In3BP4 (P-43m) by DFT (PBEsol) -> bulk modulus 82 GPa
intermetallic RhPt (R-3m), ε<sub>biax</sub> = +1.6% in the (0001) plane by DFT (PBEsol) -> lowest optical phonon at the zone centre (negative if imaginary) 128.5 cm⁻¹
Cd4SnS3Te2 (I4mm), at 1 GPa by DFT (PBE) -> volume 24.7 Å³/atom
Cd<sub>3</sub>S<sub>4</sub>SeZn<sub>2</sub> (R3m) by DFT (PBE) -> energy of formation -0.65 eV/atom
Fe7Ge4 (P-6m2) by DFT (PBE) -> energy of formation -0.05 eV/atom
ordered Sn<sub>0.5</sub>Si<sub>0.5</sub>O<sub>2</sub> (P2) by rigid-ion Morse (force field) -> volume 16.0 Å³/atom
titanium cobalt nickel silicide (Ti<sub>2</sub>CoNiSi<sub>2</sub>) (Amm2), ε<sub>biax</sub> = -1.5% in the (010) plane by DFT (PBEsol) -> longest distance from Co to its first shell of neighbours 2.898 Å, strain normal to the (010) plane 1.263 %
ordered CaBr<sub>0.5</sub>I<sub>1.5</sub> (P3m1) by BLYP+D3 (remark: without LO-TO splitting) -> top optical phonon 226 cm-1
NiPSe3 (R3), -1.5% biaxial strain in the (0001) plane by TASK -> net moment 0.00 μB/atom
BiGeSbTe4, ultrathin sheet by HSE06@PBE (remark: doubtful) -> ionization energy 4.66 eV
ordered Hf<sub>0.5</sub>Ti<sub>0.5</sub>S<sub>2</sub> (P-3m1), (0001)-plane biaxial strain: +2%, cell clamped out of plane by r2SCAN+D3(BJ) -> lowest optical phonon at the zone centre (negative if imaginary) 26.97 cm⁻¹
niobium tungsten sulfide (NbW<sub>3</sub>S<sub>8</sub>) (Pmm2) by PBE+D3(BJ) -> volume 17.7 Å³/atom
GeSSe (P-3m1) by PBE+D3(BJ) -> lowest optical phonon at the zone centre (negative if imaginary) 28.99 cm⁻¹
tetragonal germanium(IV) sulfide (I-42d) by RPBE+D3 -> volume 24.0 Å³/atom; vs expt.: volume 22.88 Å³/atom (diffraction)
ordered InSe<sub>0.75</sub>S<sub>0.25</sub> (P3m1) by HSE06@PBE -> computed band gap 1.01 eV
F<sub>2</sub>HY (P4/mmm) by DFT (PBE) -> energy of formation -2.85 eV/atom
Zn4TeSe3 (P-43m), at 8 GPa by DFT (PBE) (remark: without LO-TO splitting) -> top optical phonon 239 cm-1
niobium tungsten molybdenum selenide (Nb<sub>2</sub>WMoSe<sub>8</sub>) (Imm2) by PBE+D3(BJ) -> longest distance from Nb to its first shell of neighbours 2.581 Å
intermetallic NiPd (R-3m) by DFT (r2SCAN) -> density of states within about 0.2 eV of the Fermi level 0.609 states/eV per atom, mean Fermi velocity 4.831 10⁵ m/s, spin polarisation near the Fermi level -51.90 %, largest spin moment on one atom 0.960 μB
L12 MnNi<sub>3</sub> (Pm-3m) by WC -> density of states within about 0.2 eV of the Fermi level 1.045 states/eV per atom, spin polarisation near the Fermi level 7.88 %, largest spin moment on one atom 3.018 μB; vs expt.: ordered moment 3.18 μB (powder, for Mn, ordered, W = 0.905, neutron diffraction)
C<sub>8</sub>HfSi<sub>7</sub> (P3m1) by GFN1-xTB (tight binding) -> volume 11.9 Å³/atom
HfGeN2 (P4/mmm) by MS2 -> density of states within about 0.2 eV of the Fermi level 0.359 states/eV per atom, mean Fermi velocity 7.338 10⁵ m/s
ordered Ge<sub>0.5</sub>Sn<sub>0.5</sub>O<sub>2</sub> (P-6m2) by LAK (remark: doubtful: it includes the strain energy of another functional's geometry) -> energy of formation -1.60 eV/atom
rocksalt zirconium mononitride by DFT-LDA (remark: without LO-TO splitting) -> top optical phonon 512 cm-1
cobalt nickel silicide (CoNiSi<sub>4</sub>) (P4/mmm), uniaxial strain ∥ [100]: +1.5% by DFT (PBE) -> density of states within about 0.2 eV of the Fermi level 0.195 states/eV per atom, energy relative to the unstrained cell 1.746 meV/atom, uniaxial stress, positive in tension 3.062 GPa
B<sub>2</sub>GaN<sub>2</sub>P (Cm), at a pressure of 5 GPa by rev-vdW-DF2 (remark: doubtful) -> hole mass (harmonic mean over directions) 0.487 m_e
cobalt disilicide (CoSi<sub>2</sub>) (I4/mmm) by WC -> density of states within about 0.2 eV of the Fermi level 0.350 states/eV per atom, mean Fermi velocity 5.893 10⁵ m/s
wurtzite InSb (P63mc) by PET-MAD-S 1.6 (machine-learned potential) -> elastic constant C44 16.47 GPa, Poisson's ratio (Hill average) 0.298, Vickers hardness (empirical estimate) 3.078 GPa, longitudinal speed of sound in a polycrystal 3.551 km/s, transverse speed of sound in a polycrystal 1.905 km/s, elastic Debye temperature 193.7 K; vs expt.: InSb (F-43m): Poisson's ratio 0.298 (isotropic average of measured elastic constants), longitudinal speed of sound 3.8 km/s, transverse speed of sound 1.91 km/s (293 K), Debye temperature 203 K (referred to 0 K); InSb (sphalerite, F-43m): Vickers hardness 220 kgf/mm² (square pyramid, H50)
TiRu (Pm-3m), on the lattice of HfRu by LAK -> density of states within about 0.2 eV of the Fermi level 0.204 states/eV per atom, mean Fermi velocity 5.880 10⁵ m/s
lead zirconium oxide (PbZrO<sub>3</sub>) (Amm2), uniaxial strain ∥ [010]: +1.5% by PET-OMat-S (machine-learned potential) -> energy relative to the unstrained cell 1.824 meV/atom, uniaxial stress, positive in tension 2.551 GPa
lead tin titanium oxide (Pb<sub>2</sub>SnTiO<sub>6</sub>) (P4/mmm), at a pressure of 2 GPa by DFT (PBEsol) -> computed band gap 1.80 eV
ordered Si<sub>0.5</sub>Ge<sub>0.5</sub> (Cm), at the lattice parameters of SiSn by DFT (PBE) (remark: doubtful) -> density of states within about 0.2 eV of the Fermi level 0.057 states/eV per atom